First-principles data

[r²SCAN] (100)-oriented BeGeN₂ surface (Pna2₁), slab thickness = 12.9 Å (remark: doubtful: the cell isn't fully relaxed): calculated minimum direct band gap = 1.784 eV; vs measured: bulk BeGeN2 (Pmc21): band gap = 4.9 eV (powder, diffuse reflectance)
[r²SCAN+D3(BJ)] Ag₂CaSiSe₄ (I222): calculated minimum direct band gap = 0.845 eV